Simulation summary

When YLuSiGeO₇ (P1, #1) is calculated with PBEsol, the volume is 13 Å³ per atom.

When a (110)-oriented surface of PbBi (P4/mmm, #123) (5.0 Å film) is calculated with PBEsol, the computed band gap is 0.0 eV.

We ran PBEsol on a (010)-oriented surface of HfTiNbN₃ (Imm2, #44) (8.7 Å film) and found that its surface energy is 1.6 J/m².

We ran PBEsol on a (112̄0)-oriented surface of ScInO₃ (R3c, #161) (8.1 Å film) and found that its mean distance to the nearest neighbour is 2.042 Å, its distance between the film's outermost nuclei is 7.303 Å and its shortest distance between two atoms is 1.908 Å.

We ran MACE-MPA-0 (machine-learned potential) on Al₂In₂PAs₃ (Pm, #6) and found that its highest zone-centre vibration of the computed cell is 364.2 cm⁻¹ and its energy of mixing from In4PAs3 and Al4PAs3 in the Pm structure is 16.48 meV/atom.

When Sb on the S site (Sb_S) (site 3 of 4) in ZrSnS₄ (P3m1, #156) (2.78% Sb) is calculated with PBE+D3(BJ) (remark: doubtful: the moment doesn't fit the electron count, so bands are partly filled on this k-mesh), the net spin moment of the cell is 0.556 μB and the largest spin moment on one atom is 0.122 μB.

We ran MS2 on MgCdIn₄O₈ (F4̄3m, #216) (remark: doubtful: it includes the strain energy of another functional's geometry) and found that its formation energy is -1.7 eV per atom.

We ran PBEsol+D3(BJ) on the (010) surface of In2GaAl3P3As3 (Cm) (6.1 Å film) (remark: doubtful: it includes the strain energy of another functional's geometry) and found that its surface energy is 1.1 J/m².

We ran PBEsol on the (110) surface of orthorhombic CrVO4 (Cmcm) (13.8 Å film) and found that its ionization potential is 4.9 eV.

We ran WC on In₃GaP₄ (P4̄3m, #215) and found that its computed band gap is 0.7 eV. When In0.75Ga0.25P (P63mc) is measured, the band gap is 1.6 eV (nanostructure, 10 K, photoluminescence assigned to band-to-band emission).

When a (101̄0)-oriented surface of hexagonal diamond elemental silicon (P6₃/mmc, #194) (6.6 Å film, hydrogen-capped) is calculated with BLYP, the computed smallest direct gap is 1.250 eV. Measurements on bulk Si (Fd-3m) find a smallest direct gap of 3.4 eV (298 K, at Γ).

We ran PBE on LaNiAlSb (Pmn2₁, #31) and found that its lattice constant a is 4.230 Å, its lattice constant b is 6.220 Å, its lattice constant c is 6.862 Å, its density is 6.372 g/cm³, its mean distance to the nearest neighbour is 2.696 Å and its shortest distance between two atoms is 2.439 Å.

We ran PET-MAD-S 1.6 (machine-learned potential) on PdSeS (Pca21) (remark: doubtful: it relaxed to a cell whose proportions differ from the given one's by over 8%) and found that its bulk modulus is 31 GPa.

We ran LDA on the (11-20) surface of InAlNSb (R3m) (5.8 Å film) and found that its mean distance to the nearest neighbour is 2.092 Å, its distance between the film's outermost nuclei is 4.893 Å and its shortest distance between two atoms is 1.784 Å.

When a (001) surface slab of TiAl₂ (about 12 Å thick, with Si for the outermost Al) is calculated with PBEsol, the work function is 4.0 eV.

When the neutral In self-interstitial (Inᵢ) in In₃GaSe₂S₂ (P3m1, #156) (32-atom cell, from the pure elements) is calculated with PBE+D3(BJ), the formation energy is 1.5 eV.

When a neutral Zn-site vacancy (V_Zn) (site 1 of 3) in CdZn₃S₂Se₂ (P3m1, #156) (32-atom cell) is calculated with PBEsol (remark: doubtful), the net spin moment of the cell is 0.276 μB and the largest spin moment on one atom is 0.065 μB.

We ran PW91 on Hf on the Zr site (Hf_Zr) in ZrTi₂N₃ (P3̄m1, #164) (1 in 4) (remark: doubtful: it includes the strain energy of another functional's geometry) and found that its substitution energy is 0.0 eV.

We ran PBEsol on Mo on the W site (Mo_W) in a sheet of tungsten(IV) telluride (1 in 12) (remark: doubtful) and found that its substitution energy is -0.6 eV.

We ran HSE06@PBE on a free-standing 2D crystal of boron nitride (P6̄m2, #187) (1 layer) and found that its ionization potential is 6.6 eV.

We ran MACE-MPA-0 (machine-learned potential) on magnesium ditantalate (P4₂/mnm, #136) and found that its volume is 12 Å³ per atom. Experiment gives MgTa2O6 (P42/mnm) a volume of 11.38 Å³/atom (diffraction).

When Sn substituting for In (4-fold site) in In2GaAlO6 (Cm) (1 in 6) is calculated with PBEsol, the lattice constant a is 12.11 Å, the lattice constant b is 3.132 Å, the lattice constant c is 6.465 Å, the mean distance from the doped site to its 4 nearest neighbours is 2.016 Å and the change in volume per atom is 0.662 %.

We ran PBEsol on N substituting for O in Li2PdO2 (Immm) (1 in 18) and found that its computed widest gap near the Fermi level is 0.485 eV and its computed gap between filled and empty levels is 0.485 eV.

We ran HSE06@PBE on a (112̄0)-oriented surface of alpha-germanium(II) telluride (R3m, #160) (4.2 Å film) and found that its computed smallest direct gap is 1.149 eV.

We ran r2SCAN on a sheet of NdLaTe6 and found that its work function is 5.3 eV.

We ran PBE on a (112̄0)-oriented surface of PtCuAl₃ (P3m1, #156) (4.2 Å film) and found that its work function is 4.6 eV.

When a (100)-oriented surface of TiGeO₄ (Imm2, #44) (5.6 Å film) is calculated with rigid-ion Morse (force field), the surface energy is 0.3 J/m².

We ran PBEsol+U on a neutral Ni-site vacancy (V_Ni) (site 2 of 2) in Ni₆MnO₈ (R3̄m, #166) (30-atom cell) (remark: doubtful) and found that its net spin moment of the cell is 6 μB.

When FeB-type lanthanum monosilicide is calculated with SevenNet-l3i5 (machine-learned potential), the volume is 26 Å³ per atom. Experiment gives it a volume of 25.16 Å³/atom (diffraction).

When Mn₂CoZnF₈ (P2/m, #10) is calculated with LDA+U, the largest spin moment on one atom is 4.647 μB and the energy of mixing from Co3ZnF8 and Mn3ZnF8 in the P2/m structure is 1.912 meV/atom.

We ran PBE+D3(BJ) on Ga₈Te₄Se₃S (P3m1, #156) and found that its volume is 27 Å³ per atom.

We ran SevenNet-l3i5 (machine-learned potential) on Si₃GeSn₂ (P3m1, #156) and found that its bulk modulus is 61 GPa.